C8H4Cl2N2 (C2/c): theory against experiment

### Volume
| source | value | notes |
|---|---|---|
| PET-MAD-S 1.6+D3(BJ) (machine-learned potential) | 12.02 Å³/atom | calculated |
| r2SCAN+D3(BJ) | 11.96 Å³/atom | calculated |
| r2SCAN+rVV10 | 11.76 Å³/atom | calculated |
| rVV10 | 11.86 Å³/atom | calculated |
| r2SCAN+D3(BJ)-ATM | 12.1 Å³/atom | calculated |
| lab | 12.25 Å³/atom | 120 K, diffraction |